{"compound": "MgNaSb", "space_group": "P4/nmm", "observed": "volume = 27.57 Å³/atom (diffraction)", "method": "PET-OMAD-S+D3(BJ) (machine-learned potential)", "mean atomic volume [A^3/atom]": 25}
{"compound": "Al₅CuIrTi", "space_group": "P3m1", "method": "DFT (r2SCAN)", "mean atomic volume [A^3/atom]": 15}
{"compound": "Ti₂ZrSr₃O₉", "space_group": "Cmmm", "system": "under 6 GPa", "method": "vdW-DF3-opt1", "mean atomic volume [A^3/atom]": 12}
{"compound": "VCdF₆", "space_group": "Fm3̄m", "system": "spin polarization neglected", "method": "DFT (PBEsol)", "mean atomic volume [A^3/atom]": 17}
{"compound": "AgPd₂", "space_group": "I4/mmm", "method": "DFT (PBEsol)", "mean atomic volume [A^3/atom]": 15}
{"compound": "GaInSSe", "space_group": "R3m", "method": "DFT (LDA)", "mean atomic volume [A^3/atom]": 24}
{"compound": "CuSr", "space_group": "R3̄m", "system": "-0.75% equibiaxial strain in (0001)", "method": "PET-OMat-S (machine-learned potential)", "mean atomic volume [A^3/atom]": 31}
{"compound": "CI₃F", "space_group": "Pnma", "system": "under 4.5 GPa", "method": "r2SCAN+D3(BJ)", "mean atomic volume [A^3/atom]": 26}